Q: What does vdW-DF3-opt2 give for Sr₂SCl₂ (R-3m) (remark: without LO-TO splitting)?
A: The highest phonon wavenumber at q = 0 (without LO–TO splitting) is 236 cm-1.

Task: estimate the r²SCAN result for Ag₃ZrF₇ (Cm) (at the lattice parameters of Ag₃TiF₇).
Answer: static k value 12

Task: estimate the r²SCAN result for V₄AuC₂S (P-6m2).
Answer: electronic DOS in a window of about ±0.2 eV centered on the Fermi energy 0.670 states/eV per atom

Task: estimate the PBEsol result for HgTlInSnI₄ (Cm).
Answer: E_f -0.6 eV per atom

Task: estimate the HSE06 result for V₆In₂N (Fm-3m).
Answer: calculated energy band gap 0.0 eV

Task: estimate the PBEsol result for LiScNiPb (F-43m).
Answer: ρ 8.281 g/cm³, mean NN distance 2.745 Å, lattice parameter a 6.340 Å and ⟨d_NN⟩ (Pb site, 8-fold coordination) 2.745 Å

Experimentally, BP (F-43m) has a volume of 11.68 Å³/atom (diffraction).
Q: What does LAK give for zinc-blende BP (F-43m)?
A: The V/N is 12 A^3/atom.

Q: What does PBEsol give for ZrRuFeSi (F-43m)?
A: The lowest zone-center optical phonon frequency (negative if imaginary) is 234.9 cm-1.

Q: What does PBEsol give for Hf₂Ge (I4/mcm) (uniaxial strain ε = -1% along [110])?
A: The lowest zone-center optical phonon frequency (negative if imaginary) is 94.04 cm-1.

Task: estimate the r²SCAN result for Ba2VS2Se2 (I4/mmm) (on the lattice of Ba2TaS2Se2).
Answer: magnetization M 0.1 μ_B/atom

Q: What does HSE06 give for AgCuSi (P-6m2)?
A: The electronic DOS in a window of about ±0.2 eV centered on the Fermi energy is 0.227 states/eV per atom, the average band velocity magnitude at E_F is 9.722 10⁵ m/s, the arithmetic mean of the Voigt and Reuss shear moduli is 16.28 GPa, the isotropic Young's modulus in the Voigt–Reuss–Hill (VRH) scheme is 46.46 GPa, the stiffness matrix element C11 is 178.3 GPa and the stiffness matrix element C12 is 93.43 GPa.

Task: estimate the r²SCAN result for Ca₂BiBr (R-3m).
Answer: V/N 33 A^3/atom

Task: estimate the r²SCAN result for BaCaGe2O6 (Fm-3m).
Answer: lowest zone-center optical phonon frequency (negative if imaginary) -136.9 cm-1

Q: What does PBEsol+U give for YCuSe₂ (R-3m)?
A: The calculated lowest direct band-gap energy E_dir is 2.398 eV.

Task: estimate the SCAN+rVV10 result for BaSr₂Ca₂O₅ (C2/m) (remark: doubtful: it includes the strain energy of another functional's geometry).
Answer: E_f -3.1 eV per atom

Task: estimate the optB86b-vdW result for Ti₂PdAg (Fm-3m) (at the lattice parameters of Sc₂PdAg).
Answer: magnetization M 0.5 μ_B/atom

Q: What does HSE06 give for Li₂PbO₃ (C2/c)?
A: The calculated lowest direct band-gap energy E_dir is 2.777 eV.

Task: estimate the r2SCAN+D3(BJ) result for Zn₅Se₂Te₃ (R3m) (remark: doubtful: it includes the strain energy of another functional's geometry).
Answer: E_f -0.6 eV per atom

Q: What does r²SCAN give for PdIn2SnBi (P3m1)?
A: The ρ is 8.436 g/cm³, the mean NN distance is 2.804 Å, the lattice parameter a is 4.402 Å, the unit-cell parameter c is 7.786 Å and the ⟨d_NN⟩ (Pd site, 7-fold coordination) is 2.792 Å.

Q: What does HSE12s give for wolframite-type ScTaO₄?
A: The calculated lowest direct band-gap energy E_dir is 6.202 eV.

Task: estimate the PBEsol result for SnGeO₄ (I4₁md).
Answer: lowest zone-center optical phonon frequency (negative if imaginary) 119.2 cm-1, κ_l,avg (300 K) 15.76 W/mK, lattice thermal conductivity κ_⊥ (normal to c) at room temperature 12.65 W/mK, lattice thermal conductivity in the c direction at room temperature 21.99 W/mK and mean κ_lat of the monoisotopic crystal at room temperature 16.19 W/mK

Task: estimate the MS1 result for KZn₂BO₃Br₂ (R32).
Answer: E_f -1.8 eV per atom

Task: estimate the LDA result for LiScPtSn (F-43m) (+3% biaxial strain in the (001) plane, other dimensions held).
Answer: calculated energy band gap 0.8 eV

Task: estimate the r2SCAN+rVV10 result for BaIrNiGa (R3m).
Answer: bulk resistivity × MFP, basal plane 28.06 10⁻¹⁶ Ω m² and c-axis resistivity scaling figure of merit (ρ_0λ) 93.59 10⁻¹⁶ Ω m²

Task: estimate the PET-OMat-S (machine-learned potential) result for LaCaNiCu (Amm2).
Answer: lowest zone-center optical phonon frequency (negative if imaginary) 83.17 cm-1

In the lab, SnSe2 (P-3m1) shows a volume of 25.74 Å³/atom (diffraction).
Task: estimate the r2SCAN+rVV10 result for SnSe₂ (I4/mmm).
Answer: V/N 24 A^3/atom

Task: estimate the HSE06 result for NbWMoSi₆ (Fmm2).
Answer: calculated energy band gap 0.0 eV

Q: What does PBEsol give for BiTeF (P6₃mc) (biaxial ε_∥ = -2%, (0001) plane)?
A: The ΔE vs. the undeformed cell is 5.270 meV atom⁻¹ and the average in-plane stress (tensile positive) is -1.607 GPa.

Q: What does PBEsol give for ScY₃Ag₂ (P4/mmm) (at the lattice parameters of LaY₃Ag₂)?
A: The phonon-limited in-plane resistivity ρ_ab at room temperature is 34.64 uOhm cm, the phonon resistivity ρ_ph parallel to c at room temperature is 165.6 uOhm cm, the EPC constant λ is 0.386 and the electronic MFP λ_e (T = 300 K) is 3.464 nm.

Q: What does MACE-MPA-0 (machine-learned potential) give for Nb₃V₃C₅N (P4/mmm)?
A: The lowest zone-center optical phonon frequency (negative if imaginary) is 82.29 cm-1.

Q: What does PET-OMat-S+D3(BJ) (machine-learned potential) give for Ba₃PtO₄ (I4/mmm) (biaxial ε_∥ = -1%, (001) plane)?
A: The V/N is 18 A^3/atom.

Q: What does PET-OMAD-S (machine-learned potential) give for ScZrW4 (F-43m) (-0.75% biaxial strain in the (111) plane)?
A: The ΔE vs. the undeformed cell is 2.093 meV atom⁻¹ and the average in-plane stress (tensile positive) is -2.452 GPa.